Computed values

Calculations on cubic perovskite O₃PbSn (Pm3̄m, No. 221) with DFT-PBE yield a computed bandgap energy of 0.4 eV. In the lab, O3PbSn (Fd-3m) shows a band gap of 2.8 eV (powder, UV-vis diffuse reflectance).
Calculations on a sheet of Ga2SeS with DFT-PBEsol (remark: doubtful) yield a computed bandgap energy of 2.3 eV.
With DFT-PBE, we obtain for AgAlB₄C₄ (P2/m, No. 10) a computed bandgap energy of 0.2 eV.
With PBE0+D3(BJ)-ATM, we obtain for ordered Hg₀.₈Zn₀.₂S (R3m, No. 160) (-2.4% equibiaxial strain in (101̄0), other strain components zero) a computed bandgap energy of 1.3 eV.
Calculations on Si8C5Ge3 (Pm) (at 10 GPa) with PW91 yield a computed bandgap energy of 0.0 eV.
With GW (G₀W₀@PBE), we obtain for AlSb (F-43m) (+1.5% uniaxial strain along [001]) a computed bandgap energy of 1.6 eV. In experiments on unstrained AlSb (F-43m), the band gap is 1.6 eV.
With DFT-r2SCAN, we obtain for BiMg₃Sb (P3m1, No. 156) a computed bandgap energy of 0.4 eV.
Calculations on ordered W₀.₇₅Mo₀.₂₅O₃ (Pmmm, No. 47) (-1% uniaxial deformation along [100]) with DFT-PBE yield a computed bandgap energy of 0.4 eV.
With GFN1-xTB (tight binding), we obtain for willemite-II Si3N4 (I-43d) (at 5 GPa) a computed bandgap energy of 4.7 eV. Experiment gives Si3N4 (amorphous) at ambient pressure a band gap of 5.0 eV (approximate value).
With DFT-PBE, we obtain for Pb3CdSeTe3 (Pmmm) a computed bandgap energy of 0.0 eV.
Calculations on GaInO₃ (R3̄, No. 148) (+3.6% (0001) biaxial strain) with HSE06@PBE yield a computed bandgap energy of 2.4 eV. Experimentally, unstrained GaInO3 (β-Ga2O3 type, C2/m) has a band gap of 3.3 eV (approximate).
With RPBE, we obtain for ordered InAl₀.₅Ga₀.₅O₃ (Cm, No. 8) a computed bandgap energy of 1.6 eV.
Calculations on ordered Si₀.₅Ge₀.₅ (P6₃/mmc, No. 194) with GFN1-xTB (tight binding) yield a computed bandgap energy of 0.2 eV. Experiment gives Si0.5Ge0.5 (alloy, amorphous) an optical gap of 1.43 eV (film, hydrogenated a-Si,Ge:H, about 50 at.% Ge, magnetron sputtered, Tauc plot).
Calculations on 3R-MoSSe (R3m) with WC yield a computed bandgap energy of 0.6 eV. Measurements on MoSSe (P3m1) find an optical gap of 1.68 eV (film, 1 layer, photoluminescence).
Calculations on ordered Hf₀.₅Zr₀.₅O₂ (P4̄m2, No. 115) with GW (G₀W₀@PBEsol) yield a computed bandgap energy of 5.9 eV.
With DFT-PBEsol, we obtain for anatase-type SnO2 (I41/amd) (-4.5% biaxial strain in the (100) plane) a computed bandgap energy of 2.0 eV. When unstrained SnO2 (rutile, P42/mnm) is measured, the band gap is 3.7 eV.
Calculations on anatase-type ZrO2 (I41/amd) with PBE0@PBE yield a computed bandgap energy of 6.6 eV. When ZrO2 (phase not stated) is measured, the band gap is 5.8 eV.
Calculations on AlPt (P4/mmm, No. 123) (lattice parameters set to PtFe values) with DFT (LDA) yield a computed bandgap energy of 0.0 eV. Measurements on unstrained AlPt (cubic chiral B20 (FeSi type), P213) find a band gap of 0 eV (metallic, no gap).
Calculations on eta-AuSn₄ (Ccce, No. 68) (+1% (001) biaxial strain) with DFT-PBEsol yield a computed bandgap energy of 0.0 eV.
With HSE06@PBE, we obtain for ordered KCl₀.₇₅Br₀.₂₅ (Pmmm, No. 47) (+1.2% (010) biaxial strain) a computed bandgap energy of 6.0 eV.
With HSE06@PBE, we obtain for LiO₄PZn (I4̄, No. 82) (+1% uniaxial deformation along [001]) a computed bandgap energy of 6.2 eV.
Calculations on CdO₂Sn (P4mm, No. 99) with LDA+U yield a computed bandgap energy of 0.4 eV.
Calculations on ordered Sc₀.₅Al₀.₅N (P3m1, No. 156) with DFT-r2SCAN yield a computed bandgap energy of 3.3 eV.
With DFT-r2SCAN, we obtain for ordered MoS₁.₅Se₀.₅ (R3m, No. 160) a computed bandgap energy of 0.8 eV. When MoS1.5Se0.5 (alloy, P63/mmc) is measured, the optical gap is 1.79 eV (1 layer, photoluminescence).